Computed values

Task: estimate the HSE06 result for a sheet of ordered GaTe<sub>0.5</sub>S<sub>0.5</sub>.
Answer: calculated bandgap 1.6 eV

Task: estimate the PBE result for ordered Hf<sub>0.2</sub>Ti<sub>0.8</sub>N (001) (I4/m) (8.7 Å film).
Answer: calculated bandgap 0.0 eV

In the lab, Na (phase not stated) shows a band gap of 0 eV (a metal, no gap).
Q: What does PBEsol+D3(BJ) give for hexagonal close-packed Na?
A: The calculated bandgap is 0.0 eV.

Q: What does PBE+D3(BJ) give for a sheet of SnGeS<sub>2</sub>Se<sub>2</sub>?
A: The calculated bandgap is 0.4 eV.

Experimentally, bulk SiO2 (quartz, P3121) has a band gap of 9.0 eV (approximate).
Task: estimate the HSE06@PBE result for the (100) surface of alpha-cristobalite SiO2 (P41212) (7.6 Å film).
Answer: calculated bandgap 7.5 eV

Task: estimate the r2SCAN+rVV10 result for PtCoGeSi (Pmn2<sub>1</sub>).
Answer: calculated bandgap 0.0 eV

Q: What does HSE06@PBE give for AlGaInSb<sub>3</sub> (010) (Imm2) (8.9 Å film)?
A: The calculated bandgap is 1.1 eV.

Q: What does HSE06@PBE give for Al<sub>2</sub>MgO<sub>4</sub> spinel?
A: The calculated bandgap is 7.1 eV.

Q: What does r2SCAN give for Ti5Nb (Cm)?
A: The calculated bandgap is 0.0 eV.

In the lab, bulk NaNO2 (Imm2) shows an optical gap of 3.22 eV (77 K, optical absorption onset).
Task: estimate the r2SCAN result for the (100) surface of NaNO2 (Imm2) (5.3 Å film).
Answer: calculated bandgap 2.6 eV

Q: What does HSE06@PBE give for a (001) film of KO<sub>4</sub>Cl (about 7 Å thick)?
A: The calculated bandgap is 7.4 eV.

Task: estimate the MS2 result for Zn2SnO4 (Pbam).
Answer: calculated bandgap 1.5 eV

Task: estimate the PBE result for PtCoW<sub>2</sub>P<sub>2</sub> (100) (Pmn2<sub>1</sub>) (7.9 Å film).
Answer: calculated bandgap 0.0 eV

When bulk ZrO2 (tetragonal, P42/nmc) is measured, the band gap is 5.8 eV.
Q: What does PBE0@PBE give for t-ZrO<sub>2</sub> (100) (3.6 Å film)?
A: The calculated bandgap is 6.1 eV.

Q: What does HSE06@PBE give for the (10-10) surface of wurtzite MgS (P63mc) (3.5 Å film)?
A: The calculated bandgap is 4.7 eV.

Task: estimate the AM05 result for Si<sub>5</sub>C<sub>3</sub>Ge<sub>2</sub> (C2).
Answer: calculated bandgap 0.4 eV

When bulk ZnTe (zinc blende, F-43m) is measured, the band gap is 2.25 eV.
Q: What does HSEsol give for the (110) surface of ZnTe (F-43m) (6.6 Å film)?
A: The calculated bandgap is 2.4 eV.

Q: What does PBEsol give for SiSn (F-43m)?
A: The calculated bandgap is 0.4 eV.

In the lab, Bi2Te3 (R-3m) shows a band gap of 0.15 eV (300 K).
Task: estimate the HSE06 result for Bi<sub>2</sub>Te<sub>3</sub> (R-3m).
Answer: calculated bandgap 0.5 eV

Task: estimate the r2SCAN+rVV10 result for SnTiS<sub>3</sub>Se (Pm).
Answer: calculated bandgap 0.0 eV

Task: estimate the PBE result for FeSeS (100) (Pmn2<sub>1</sub>) (8.6 Å film) (remark: doubtful).
Answer: calculated bandgap 0.0 eV

Task: estimate the HSE03 result for SnGe<sub>2</sub>Te<sub>3</sub> (Cm).
Answer: calculated bandgap 0.4 eV

Measurements on bulk KF (NaCl structure, Fm-3m) find a band gap of 11.0 eV (approximate value).
Task: estimate the HSE06@PBE result for rock salt KF (110) (9.4 Å film).
Answer: calculated bandgap 6.6 eV

Q: What does SCAN give for the (0001) surface of TaMo4 (R-3m) (13.7 Å film)?
A: The calculated bandgap is 0.0 eV.

Q: What does PBE give for a sheet of SnSiSSe<sub>3</sub>?
A: The calculated bandgap is 0.2 eV.

In the lab, AlN (P63mc) shows a band gap of 6.02 eV (298 K, direct).
Q: What does HSE06@PBE give for AlN (P-6m2)?
A: The calculated bandgap is 3.0 eV.

Task: estimate the GW (G₀W₀@PBE) result for ScBN<sub>2</sub> (Pmc2<sub>1</sub>).
Answer: calculated bandgap 2.6 eV

Experiment gives bulk MgTe (β, wurtzite, P63mc) a band gap of 3.49 eV (direct).
Q: What does LDA give for the (11-20) surface of wurtzite MgTe (P63mc) (6.8 Å film)?
A: The calculated bandgap is 2.6 eV.

Task: estimate the PBE result for SiNb<sub>2</sub>N<sub>3</sub> (10-10) (P-3m1) (7.4 Å film).
Answer: calculated bandgap 0.0 eV

Q: What does HSE06 give for a sheet of ordered GeSe<sub>0.5</sub>S<sub>0.5</sub>?
A: The calculated bandgap is 1.5 eV.

Task: estimate the HSE06@PBE result for BeLiBO<sub>3</sub> (P-1).
Answer: calculated bandgap 8.1 eV

Q: What does PW91 give for HgGeSe<sub>2</sub> (100) (Pmn2<sub>1</sub>) (3.9 Å film) (remark: doubtful)?
A: The calculated bandgap is 0.3 eV.